## CaO6Sr2W (P21/c)
HSE06 results
computed lowest direct bandgap: 4.70 eV
computed fundamental gap including spin–orbit effects: 4.61 eV
computed smallest same-k valence-to-conduction gap with SOC: 4.66 eV
experiment: band gap 3.6 eV (powder, diffuse reflectance), band gap 3.51 eV (double perovskite, powder, optical gap quoted from earlier work)

## CeCl6CsPd (C2)
HSE06 results
computed lowest direct bandgap: 2.77 eV

## Ba3Lu2O6 (I4/mmm)
GW (G0W0 from r²SCAN) results
computed lowest direct bandgap: 4.11 eV
QP renormalization factor Z_VBM: 0.76
Z factor at the conduction band edge: 0.83
computed fundamental gap including spin–orbit effects: 4.11 eV
computed smallest same-k valence-to-conduction gap with SOC: 4.11 eV

## B4H20MgN4Na2 (I41/a)
HSE06 results
computed lowest direct bandgap: 6.58 eV
computed fundamental gap including spin–orbit effects: 6.52 eV

## CsHoMnCl6 (P312)
HSE06 results
remark: 4f levels left out
computed lowest direct bandgap: 5.59 eV

## CsIO6Sb4 (P6/mmm)
r²SCAN+rVV10 results
computed lowest direct bandgap: 3.05 eV
computed fundamental gap including spin–orbit effects: 2.64 eV

## Cs2RbPaS4 (P2/m)
HSE06 results
computed lowest direct bandgap: 2.84 eV
computed fundamental gap including spin–orbit effects: 2.51 eV
computed smallest same-k valence-to-conduction gap with SOC: 2.61 eV

## C2H10CrN2O4 (P212121)
HSE06 results
computed lowest direct bandgap: 4.76 eV
computed fundamental gap including spin–orbit effects: 4.76 eV

## MnCm6Si2S14 (P3)
HSE06 results
computed lowest direct bandgap: 2.64 eV
computed fundamental gap including spin–orbit effects: 2.55 eV

## Na4Se4Sn (P-421c)
HSE06 results
computed lowest direct bandgap: 2.47 eV
computed fundamental gap including spin–orbit effects: 2.43 eV
computed smallest same-k valence-to-conduction gap with SOC: 2.43 eV
experiment: Na4Se4Sn (tetragonal): band gap 2.17 eV (single crystal)

## As2AuCuRb4 (C2/m)
HSE06 results
computed lowest direct bandgap: 1.73 eV
computed fundamental gap including spin–orbit effects: 1.69 eV
computed smallest same-k valence-to-conduction gap with SOC: 1.69 eV

## C8H10N4NiO6S2 (P-1)
r²SCAN+rVV10 results
computed lowest direct bandgap: 2.20 eV

## CeCl8CuK2 (P-1)
r²SCAN+U+rVV10 results
computed lowest direct bandgap: 1.27 eV

## Cl6Na2RbY (R3)
HSE06 results
computed lowest direct bandgap: 6.75 eV
computed fundamental gap including spin–orbit effects: 6.71 eV

## Rb3TaPoSe3 (R3m)
HSE06 results
computed lowest direct bandgap: 2.77 eV
computed fundamental gap including spin–orbit effects: 2.30 eV
computed smallest same-k valence-to-conduction gap with SOC: 2.30 eV

## Ge2HgS4 (I4/m)
HSE06 results
computed lowest direct bandgap: 2.04 eV
computed fundamental gap including spin–orbit effects: 2.04 eV
computed smallest same-k valence-to-conduction gap with SOC: 2.04 eV

## Ba2KLaS4 (P2/m)
HSE06 results
computed lowest direct bandgap: 2.37 eV
computed fundamental gap including spin–orbit effects: 2.35 eV

## C18H12O6Si (P-1)
r²SCAN+rVV10 results
computed lowest direct bandgap: 3.22 eV

## ordered Sn0.5Si0.5F3 (C2/c)
HSE06 results
computed lowest direct bandgap: 6.38 eV
computed fundamental gap including spin–orbit effects: 6.31 eV
computed smallest same-k valence-to-conduction gap with SOC: 6.31 eV

## TlNi(SO4)2 (C2/m)
HSE06 results
computed lowest direct bandgap: 0.59 eV

## AlAsGa2Se3 (Cm)
HSE06 results
computed lowest direct bandgap: 1.48 eV
computed fundamental gap including spin–orbit effects: 1.38 eV

## CsFe4HC13O13 (Cc)
HSE06 results
computed lowest direct bandgap: 2.68 eV
computed fundamental gap including spin–orbit effects: 2.68 eV

## Ba2OTe (P4/nmm)
GW (G0W0 from r²SCAN) results
computed lowest direct bandgap: 3.26 eV
QP renormalization factor Z_VBM: 0.77
Z factor at the conduction band edge: 0.82
computed fundamental gap including spin–orbit effects: 3.08 eV
computed smallest same-k valence-to-conduction gap with SOC: 3.08 eV
experiment: optical gap 3.0 eV (approximate value)

## InSb9Sr11 (Iba2)
HSE06 results
computed lowest direct bandgap: 1.48 eV
computed fundamental gap including spin–orbit effects: 1.28 eV
computed smallest same-k valence-to-conduction gap with SOC: 1.37 eV